Nb7MoC4 [P3m1, #156] | PBEsol | bulk modulus K 238 GPa
Mg2ZnCdPt2O8 [Imm2] | PBEsol | speed of sound (longitudinal, polycrystalline) 5.258 km/s | transverse elastic wave velocity in the polycrystal 2.528 km/s | Debye temperature from elastic constants 374.2 K
RuPSe [P21/c], +2.25% biaxial strain in the (001) plane | PET-OMat-S (machine-learned potential) | cell volume per atom 17.2 Å3/atom
ZnRhF6 [R-3, #148], +2.4% biaxial strain in the (0001) plane | r2SCAN | cell volume per atom 12.6 Å3/atom
SrRh2As2 [I4/mmm, #139], +3.6% uniaxial strain along [001] | rev-vdW-DF2 | cell volume per atom 20.3 Å3/atom
half-Heusler NbIrGe, +3% uniaxial strain along [111] | TM | cell volume per atom 17.9 Å3/atom; vs experiment: unstrained NbIrGe (Pnma): volume = 15.52 Å³/atom (diffraction)
Cs2AgTlCl5F [I4mm, #107] | SevenNet-l3i5+D3(BJ) (machine-learned potential) | largest normal-mode wavenumber at the simulation cell's Brillouin-zone center 286.9 1/cm
Mg4TeSe3 [P6_3mc, #186] | PET-OMat-S (machine-learned potential) | bulk modulus K 41 GPa